r2SCAN run on Zr2Rh4AlSb in R-3m finished: formation energy = -0.90 eV atom⁻¹
AM05 run on LaSnScTiO₆ in F4̄3m finished: hole conductivity effective mass (directional harmonic mean) = 0.891 m_e
MACE-MPA-0 (machine-learned potential) run on PbCaTi₂O₆ in I4̄2m (remark: without LO-TO splitting) finished: ω_max(Γ) = 777 cm-1
r2SCAN run on PtZrTiS₆, 2D slab, strained +0.75% along both in-plane axes finished: ionisation energy = 6.54 eV
r²SCAN+rVV10 run on hexagonal NiSe finished: cell volume per atom = 15.0 Å^3/atom; vs experiment: volume = 15.55 Å³/atom (diffraction)
WC run on Ti3Co3Ge2Si in P-6, +0.75% biaxial strain in the (10-10) plane finished: density of states N(E) averaged over approximately EF ± 0.2 eV = 0.768 states/eV per atom
GW (G0W0 from PBE) run on InF₃ in Pm3̄m, biaxial ε∥ = -2%, (110) plane finished: computed band gap = 7.29 eV; vs experiment: unstrained InF3 (R-3c): band gap = 8.2 eV
PBEsol run on MoZrTaS6, sheet (remark: doubtful) finished: vacuum work function = 5.48 eV
SevenNet-0 (machine-learned potential) run on WMo7N8 in Cm, +1.5% biaxial strain in the (010) plane finished: E_strain = 8.429 meV atom⁻¹, mean in-plane stress (negative in compression) = 8.704 GPa
PBEsol run on AgCu2Sb in F-43m, at 4 GPa (remark: without LO-TO splitting) finished: ω_max(Γ) = 143 cm-1
r2SCAN run on HfNbN₂ in Cm finished: cell volume per atom = 11.2 Å^3/atom
PBE run on HfSiO4 in P-4m2 finished: D_calc = 7.181 g cm⁻³, average nearest-neighbor distance = 1.893 Å, a = 3.346 Å, c-axis length = 5.590 Å, Si-site bond length averaged over the 4 nearest neighbours = 1.829 Å; vs experiment: HfSiO4 (tetragonal, I41/amd): density = 7 g/cm³ (298 K)
PBEsol run on inverse perovskite LiBaH₃ finished: D_calc = 4.016 g cm⁻³, average nearest-neighbor distance = 2.130 Å, a = 3.934 Å, H-site bond length averaged over the 2 nearest neighbours = 1.967 Å; vs experiment: density = 3.756 g/cm³ (perovskite, X-ray powder diffraction), a = 4.023 Å (cubic inverse perovskite, powder, diffraction)
PBEsol run on Ge2CO6 in C2 finished: cell volume per atom = 11.1 Å^3/atom
MACE-MPA-0 (machine-learned potential) run on CoAg₂Al₃ in P3m1, [11̄00] axis strained uniaxially by -3% finished: cell volume per atom = 15.1 Å^3/atom
PBE run on EuAl₂Si₂ in P3̄m1, [0001] axis strained uniaxially by +0.5% finished: max. atomic spin moment ms = 6.502 μB, E_strain = 0.099 meV atom⁻¹, σ (uniaxial, tension positive) = 0.420 GPa